| compound | symmetry | system | measured | theory | remark | result |
|---|---|---|---|---|---|---|
| trigonal CdPb5Se3Te3 | P3m1 | S_Te (site 3 of 3), sublattice concentration 1/12 | - | HSE06 | - | computed largest energy gap near the Fermi level 0.903 eV; computed energy gap between occupied and unoccupied states 0.903 eV |
| monoclinic Cd2MgS2Se | Cm | S_i⁰, 36-atom simulation cell | - | DSH | - | computed largest energy gap near the Fermi level 2.699 eV; computed energy gap between occupied and unoccupied states 2.699 eV |
| rock-salt PbSe | Fm-3m | - | band gap 0.26 eV (NaCl type, at L) | HSE06 | - | computed largest energy gap near the Fermi level 0.751 eV; computed energy gap between occupied and unoccupied states 0.751 eV |
| orthorhombic BrCl2INb | Immm | - | - | rVV10 | - | computed largest energy gap near the Fermi level 0.943 eV; computed energy gap between occupied and unoccupied states 0.943 eV |
| ordered In2SSe1.5Te0.5 | - | 2D sheet | - | r2SCAN | - | computed largest energy gap near the Fermi level 0.548 eV; computed energy gap between occupied and unoccupied states 0.548 eV |
| rhombohedral Au3Bi2KRb2 | R-3m | Te_Bi, sublattice concentration 1/8 | - | HSE06 | - | computed largest energy gap near the Fermi level 0.726 eV; computed energy gap between occupied and unoccupied states 0.000 eV |
| orthorhombic ordered W0.5Mo0.5S2 | Amm2 | substitutional vanadium on the W site, 16.7% V doping | undoped W0.5Mo0.5S2 (alloy, P63/mmc): band gap 1.4 eV (photoluminescence at ambient conditions) | HSE06+D3(BJ) | - | computed largest energy gap near the Fermi level 1.184 eV; computed energy gap between occupied and unoccupied states 0.000 eV |
| monoclinic Pb7S3Se4 | Cm | - | - | HSE06 | - | computed largest energy gap near the Fermi level 0.817 eV; computed energy gap between occupied and unoccupied states 0.817 eV |
| tetragonal MgPb2S2Se | I4/mmm | - | - | PBEsol | - | computed largest energy gap near the Fermi level 0.903 eV; computed energy gap between occupied and unoccupied states 0.903 eV |
| tetragonal Ge3In2Mg3N8 | P-4 | - | - | DSH | - | computed largest energy gap near the Fermi level 3.115 eV; computed energy gap between occupied and unoccupied states 3.115 eV |
| TlBr | P63/mmc | Hg substituting for Tl, 1 in 18 | undoped TlBr (cubic, Pm-3m): band gap 2.64 eV (4.2 K) | HSE06 | - | computed largest energy gap near the Fermi level 1.205 eV; computed energy gap between occupied and unoccupied states 0.950 eV; total magnetization of the cell 1 μB; largest atomic spin magnetic moment 0.395 μB |
| tetragonal ordered CdS0.25Te0.75 | P-4m2 | - | - | HISS | - | computed largest energy gap near the Fermi level 1.752 eV; computed energy gap between occupied and unoccupied states 1.752 eV |
| monoclinic CdMg2S6Zn3 | Cm | Cd_i⁰, 24-atom simulation cell | - | DD-RSH-CAM | doubtful | computed largest energy gap near the Fermi level 1.916 eV |
| tetragonal ordered In0.25Al0.75P0.5As0.5 | P-4m2 | Be_Al (next to 2 As and 2 P), sublattice concentration 1/12 | - | HSE06 | doubtful: differences from other cells or methods may come from unequal k-meshes, smearings or other settings | computed largest energy gap near the Fermi level 1.418 eV |
| MgZn3O4 | P21/m | neutral O vacancy (next to 6 Zn), 32-atom cell | Mg0.25Zn0.75O (alloy, wurtzite, P63mc): band gap 3.8 eV (film, 300 K, optical absorption) | r2SCAN | - | computed largest energy gap near the Fermi level 1.527 eV; computed energy gap between occupied and unoccupied states 1.527 eV |
| tetragonal HfO2 | - | Fe_Hf, 25% Fe doping | undoped HfO2 (monoclinic, P21/c): band gap 5.8 eV | r2SCAN | doubtful | computed largest energy gap near the Fermi level 1.623 eV |